CdGa4P4S in Cm, monoclinic / HSE06+D3 / volume 20.5 Å³ per atom
TiSn2O4 in P4_2/mbc, tetragonal / r2SCAN meta-GGA / volume 15.4 Å³ per atom
HfTi2O6 in P4_2/mnm, tetragonal / r2SCAN meta-GGA / volume 11.1 Å³ per atom
NaAlTi3O8 in Cm, monoclinic / r2SCAN meta-GGA / volume 10.7 Å³ per atom
CaZn2 in P6_3/mmc, hexagonal / r2SCAN meta-GGA / volume 19.5 Å³ per atom
BaMn2Fe4O11 in P6_3/mmc, hexagonal / r²SCAN+U / volume 10.6 Å³ per atom
kesterite-type copper magnesium tin selenide / HSE06 hybrid DFT / volume 24.3 Å³ per atom
Na3GdI3Br3 in R3, rhombohedral / r²SCAN+rVV10 / volume 34.1 Å³ per atom
CrTeSe4 in P2/m, monoclinic / vdW-DF-cx / volume 22.8 Å³ per atom
In3AsSe6 in P-1, triclinic / r²SCAN+rVV10 / volume 27.3 Å³ per atom
olivine lithium manganese arsenate / r²SCAN+U / volume 11.6 Å³ per atom
LaNi2Rh3 in P6/mmm, hexagonal / r2SCAN meta-GGA / volume 16.0 Å³ per atom
La2InO2 in I4/mmm, tetragonal / DFT (PBEsol) / volume 22.9 Å³ per atom
Ti2NbSi2 in P4/mbm, tetragonal / r²SCAN+rVV10 / volume 15.2 Å³ per atom
lithium metaaluminate (LiAlO2) in I-42d, tetragonal / HSE06 hybrid DFT / volume 10.1 Å³ per atom; vs experiment: LiAlO2 (P41212): volume = 10.52 Å³/atom (diffraction)
Ba2Sc2O5 in Ima2 / HSE06 hybrid DFT / volume 16.2 Å³ per atom
BaSe2S in P2_1, monoclinic / r2SCAN meta-GGA / volume 27.5 Å³ per atom
ScCuIn2 in I4/mmm, tetragonal / r²SCAN+rVV10 / volume 19.1 Å³ per atom
Ba2Mg(AsO4)2 in P2_1/c, monoclinic / r2SCAN meta-GGA / volume 15.8 Å³ per atom
Pt2InSn in P6_3/mmc, hexagonal / r2SCAN meta-GGA / volume 19.2 Å³ per atom
Au2SnSe3 in Cc, monoclinic / r²SCAN+rVV10 / volume 26.1 Å³ per atom
ScAl2CON in R-3m, rhombohedral / r2SCAN meta-GGA / volume 11.1 Å³ per atom
ZrMn6GaSi5 in P-6m2, hexagonal / r2SCAN meta-GGA / volume 13.2 Å³ per atom
Mg2SnSiN4 in I-42m, tetragonal / r2SCAN meta-GGA / volume 12.1 Å³ per atom